Computed values

Crystal, Space group, System, Functional, Volume per atom [Å³ per atom], measured
Ni6MnZr, P4/mmm, -, r²SCAN, 12.0, -
Cu2MgO3, Pmmn, -, MACE-MPA-0 (machine-learned potential), 10.4, volume 9.94 Å³/atom (diffraction)
r-BN, R3m, -, rVV10, 9.0, BN (F-43m): volume 5.91 Å³/atom (diffraction)
CaI2, Pnma, -, HSE, 43.4, -
ordered Cd0.6Zn0.4Se0.6Te0.4, R3m, -, GGA-PBEsol, 22.5, -
SnInCd2, P21/m, -, MACE-MPA-0 (machine-learned potential), 26.0, -
InSbTe2, R3m, -, rVV10, 34.8, -
V2CrIr9, P4/mmm, -, MACE-MPA-0 (machine-learned potential), 14.1, -
SnC2N4, Pn-3m, -, GGA-PBEsol, 27.7, -
YGa2AlN4, I-4, -, HSE, 12.6, -
TiPbBa2O6, Fm-3m, -, vdW-DF-C09, 14.2, -
C2ZnN2Te2, C2/m, under 0.5 GPa, HSE06+D3, 22.6, -
TiNbC, P3m1, P3m1 order with 50% unlike pairs, PET-OMat-S (machine-learned potential), 13.8, -
TlLaSe2, R-3m, -, GGA-PBEsol, 30.8, -
Pt3SeS5, R3, -, rev-vdW-DF2, 18.6, -
CuAl2S3I, Cm, +4.5% uniaxial strain along [100], r²SCAN, 23.0, -